Computed values

We ran rev-vdW-DF2 on α-SnSe (Pnma) and found that its V/N is 27.4 Å3/atom. Measurements on SnSe (Fm-3m) find a volume of 27.27 Å³/atom (diffraction).